{"formula": "ZrNbN2", "sg": "No. 25", "xc": "revPBE", "average DOS within approximately ±0.2 eV of the Fermi level [states/eV per atom]": 0.521, "mean Fermi speed [10⁵ m/s]": 3.371}
{"formula": "Pb2Pd3Al", "sg": "No. 166", "xc": "PBE", "average DOS within approximately ±0.2 eV of the Fermi level [states/eV per atom]": 0.539}
{"formula": "YZrFe2Co2", "sg": "No. 44", "xc": "LDA", "average DOS within approximately ±0.2 eV of the Fermi level [states/eV per atom]": 1.139, "electron spin polarization in an energy window around EF [%]": -27.93, "largest atomic spin magnetic moment [Bohr magnetons]": 1.754}
{"formula": "NiFe", "sg": "No. 221", "xc": "PBEsol", "average DOS within approximately ±0.2 eV of the Fermi level [states/eV per atom]": 1.590, "mean Fermi speed [10⁵ m/s]": 2.612, "electron spin polarization in an energy window around EF [%]": -78.43, "largest atomic spin magnetic moment [Bohr magnetons]": 2.735, "free-carrier plasma energy averaged over all directions [eV]": 6.789, "direction-averaged resistivity scaling figure of merit (ρ0λ) [10⁻¹⁶ Ω m²]": 4.779, "expt.": "NiFe (alloy, Fm-3m): ordered moment = 2.6 μB (for Fe, neutron diffuse scattering)"}
{"formula": "PdAu", "sg": "No. 166", "case": "-0.5% (10-10) biaxial strain", "xc": "PBEsol", "average DOS within approximately ±0.2 eV of the Fermi level [states/eV per atom]": 0.650, "mean Fermi speed [10⁵ m/s]": 5.131, "E(ε) − E(0) [meV atom⁻¹]": 0.654, "mean biaxial stress (tension positive) [GPa]": -1.242}
{"formula": "Co3PdSi4", "sg": "R3", "case": "-2% biaxial strain in the (10-10) plane", "xc": "PBE", "average DOS within approximately ±0.2 eV of the Fermi level [states/eV per atom]": 0.411}
{"formula": "high-temperature hexagonal CsCuCl3", "xc": "MS2", "average DOS within approximately ±0.2 eV of the Fermi level [states/eV per atom]": 0.675, "electron spin polarization in an energy window around EF [%]": -100, "largest atomic spin magnetic moment [Bohr magnetons]": 0.615, "expt.": "CsCuCl3 (hexagonal, P6122): ordered moment = 0.58 μB (for Cu, 4.2 K)"}
{"formula": "Zr2SSeTe2", "sg": "No. 156", "case": "+4.5% shear deformation between [11-20] and [1-100]", "xc": "LDA", "average DOS within approximately ±0.2 eV of the Fermi level [states/eV per atom]": 0.223, "E(ε) − E(0) [meV atom⁻¹]": 5.800, "τ [GPa]": 1.622}